Calculated properties

SnSi2 in I-4m2 / r²SCAN / calculated minimum vertical band gap 0.468 eV
Ag2B2TeS2Se in C2, ε_biax = +1.2% in the (001) plane / PBEsol / static εr 12.6
Ti3CoRh2 in P4/mmm / HISS (remark: doubtful) / net magnetic moment μ 0.18 μ_B/atom
PtSnTe3S in P3m1, [11-20] axis strained uniaxially by -0.5% / rVV10 (remark: without LO-TO splitting) / top zone-centre optical mode 209 cm^-1
MoC in Cmcm / r2SCAN+SOC / density of electronic states g(E) within roughly 0.2 eV on either side of the Fermi level 0.482 states/eV per atom / mean Fermi velocity ⟨vF⟩ 6.050 10⁵ m/s
MnFe2Sn in Fm-3m / WC (remark: not the ground state) / density of electronic states g(E) within roughly 0.2 eV on either side of the Fermi level 1.157 states/eV per atom / mean Fermi velocity ⟨vF⟩ 1.345 10⁵ m/s / spin polarisation of the electronic states near the Fermi level 87.49 % / largest on-site spin moment 2.629 Bohr magnetons
Cd4ZnS2Se3 in Imm2 / r²SCAN / cell parameter a 4.186 Å / unit-cell parameter b 20.99 Å / c 5.932 Å / crystal density 5.199 g cm⁻³ / average nearest-neighbor distance 2.500 Å
Be2Si2P3Sb in C2 / PBEsol / polycrystalline transverse sound velocity 4.303 km s⁻¹ / Debye temperature from elastic wave velocities 539.1 K
Ti4RuCu3 in P4mm / LDA / average volume per atom 13.6 Å³/atom
YLuAl2 in P4/mmm / HSE06 / density of electronic states g(E) within roughly 0.4 eV on either side of the Fermi level 0.346 states/eV per atom / frequency of the highest optical mode at Γ in the computed cell 293.5 cm^-1 / ΔH_mix relative to YAl (Pm-3m) and LuAl (Pm-3m) 3.846 meV/atom
Co2Ir in P-6m2, in the unit cell of Ru2Ir / PBEsol / net magnetic moment μ 1.34 μ_B/atom
In4Ga3AlP8 in P-4m2 / r²SCAN / ΔEf -0.45 eV/atom
AgRu7 in P4/mmm / GFN1-xTB (tight binding) / lowest ω_opt(Γ) (< 0 if imaginary) 51.40 cm^-1
TiZn2Si in P4/mmm, +2% biaxial strain in (001), no Poisson relaxation / HSE06 / density of electronic states g(E) within roughly 0.2 eV on either side of the Fermi level 0.214 states/eV per atom / mean Fermi velocity ⟨vF⟩ 8.372 10⁵ m/s / E_strain 10.89 meV/atom / average in-plane stress (tensile positive) 5.792 GPa
Y4Zr in I4/m / r²SCAN / ρ(300 K) 96.7 uOhm cm
TiNb2Mn3 in P4/mmm, [100] axis strained uniaxially by -0.5% / r²SCAN / density of electronic states g(E) within roughly 0.2 eV on either side of the Fermi level 0.528 states/eV per atom / spin polarisation of the electronic states near the Fermi level -47.06 % / largest on-site spin moment 0.496 Bohr magnetons / E_strain 0.408 meV/atom / uniaxial stress (tension positive) -1.787 GPa
SrYAu2Ga2 in P-3m1 / BEEF-vdW / density of electronic states g(E) within roughly 0.2 eV on either side of the Fermi level 0.533 states/eV per atom
Cd2Si2P3Sb in C2 / r²SCAN / average volume per atom 23.3 Å³/atom
AuGaI4 in I-4 / MACE-MPA-0 (machine-learned potential) (remark: doubtful: it relaxed to a cell whose proportions differ from the given one's by over 8%) / ΔEf -0.50 eV/atom
Zn3CdBi2P2N8 in P1 / SG4 / calculated minimum vertical band gap 1.574 eV
VTa4 in R-3m / r2SCAN+SOC / density of electronic states g(E) within roughly 0.2 eV on either side of the Fermi level 1.419 states/eV per atom
Ca6HfSe7S in I4mm / r²SCAN / static εr 11.7
chalcopyrite ZnSnAs2 in I-42d, -1% biaxial strain in the (001) plane / HSE06 / average volume per atom 25.2 Å³/atom; vs expt.: unstrained ZnSnAs2 (I-42d): volume 25.04 Å³/atom (diffraction)
Hf2O in Pnnm / r2SCAN+SOC / average volume per atom 15.2 Å³/atom